Simulation summary

Ru4Zn2SnGe (P4/mmm)
functional: HSE
density of electronic states g(E) within roughly 0.2 eV on either side of the Fermi level: 0.685 states/eV per atom

AgInTe2O8 (C2/m, #12)
functional: r²SCANh
mean atomic volume: 16 Å³ per atom

ordered Ta1.5Nb0.5Ni (Fmm2, #42)
functional: r²SCAN
mean atomic volume: 15 Å³ per atom

ZrGeO4 (I41/a), -1.5% biaxial strain in the (001) plane
functional: PET-MAD-S 1.6 (machine-learned potential)
mean atomic volume: 10 Å³ per atom
lab value: unstrained ZrGeO4 (I41/a): volume = 10.41 Å³/atom (diffraction)

Tl3PS3 (R3m)
functional: r²SCAN
formation energy: -0.4 eV per atom

Cu2CdSiSSe3 (Cm, #8), +1.6% [100] uniaxial strain
functional: PET-MAD-S 1.6+D3(BJ) (machine-learned potential)
mean atomic volume: 21 Å³ per atom

Be2SnSiP4 (I-4, #82), biaxially strained by +2% in the (001) plane
functional: r²SCAN
remark: without LO-TO splitting
top zone-centre optical mode: 576 cm-1

YRu2Sb2 (I4/mmm, #139)
functional: GGA-PBEsol
remark: without LO-TO splitting
top zone-centre optical mode: 265 cm-1

Mg2SeTe (P3m1), -1% biaxial strain in the (0001) plane
functional: GLLB-SC
theoretical smallest valence-to-conduction band gap at the same k-point: 3.643 eV

MgCeCo2P2 (P-3m1)
functional: BEEF-vdW
remark: without LO-TO splitting
top zone-centre optical mode: 392 cm-1

La3AlO (Pm-3m)
functional: PET-MAD-S 1.6 (machine-learned potential)
mean atomic volume: 25 Å³ per atom

NiAs-type RhBi
functional: WC
density of electronic states g(E) within roughly 0.2 eV on either side of the Fermi level: 0.654 states/eV per atom
average v_F: 6.062 10⁵ m/s

Cu2Ag (P-3m1, #164)
functional: MS-PBEl
remark: doubtful
density of electronic states g(E) within roughly 0.2 eV on either side of the Fermi level: 0.336 states/eV per atom

ordered Sn0.5Ge0.5 (C2/m, #12), P = 4 GPa
functional: r²SCAN
softest optical mode frequency at q = 0 (negative if unstable): 39.84 cm-1

Rb2CsKAg4S4 (C2/m), +2% biaxial strain in the (100) plane
functional: GW (G₀W₀@r²SCAN)
theoretical band gap: 1.3 eV

Pb3MgGeTe5 (R3m, #160)
functional: r²SCAN
theoretical smallest valence-to-conduction band gap at the same k-point: 0.909 eV

Ni2AuSn2 (P3m1, #156), P = 3 GPa
functional: BLYP
mean atomic volume: 18 Å³ per atom

Li2CdSnBr6 (R3, #146)
functional: r²SCAN
bulk modulus K: 26 GPa

WGa2 (Cmcm, #63)
functional: HSE12s
theoretical band gap: 0.0 eV

MgTe (magnesium telluride) (R3m, #160)
functional: r²SCAN+rVV10
mean atomic volume: 33 Å³ per atom
lab value: MgTe (P63mc): volume = 33.00 Å³/atom (diffraction)

SrAg2Zn (R3m)
functional: MACE-MPA-0 (machine-learned potential)
mean atomic volume: 25 Å³ per atom

BiSbNb2O8 (I-4, #82)
functional: GGA-PBEsol
formation energy: -2.1 eV per atom

Ta2Hf5 (I4/mmm)
functional: HSE
density of electronic states g(E) within roughly 0.2 eV on either side of the Fermi level: 1.043 states/eV per atom

Nb8Al (Fmmm, #69)
functional: GGA-PBEsol
mean atomic volume: 17 Å³ per atom

La6IrO12 (R-3, #148), +0.8% [0001] uniaxial strain
functional: HSE
mean atomic volume: 16 Å³ per atom

Li2BaBiP (I4mm)
functional: LDA
formation energy: -0.8 eV per atom

Zr2NiAu (P4mm, #99)
functional: r²SCAN
ρ_ph(300 K) in the ab plane: 21.53 μΩ-cm
phonon contribution to the c-axis resistivity at 300 K: 21.67 μΩ-cm
λ: 0.339
300 K electron mean free path: 6.561 nm

SrNi2As2 (I4/mmm, #139)
functional: PET-OMat-S (machine-learned potential)
formation energy: -0.7 eV per atom

HfZr2TiO8 (P-42m, #111)
functional: GGA-PBEsol
mean atomic volume: 11 Å³ per atom

ordered Sn0.25Ge0.75S2 (P-4, #81)
functional: GGA-PBEsol
CBM effective mass: 0.45 m_0

BaAg2Sn2 (I4/mmm, #139), biaxially strained by +0.75% in the (100) plane
functional: HSE
remark: without LO-TO splitting
top zone-centre optical mode: 155 cm-1

PbCdSe2 (Pmc21, #26)
functional: HSE
theoretical band gap: 1.9 eV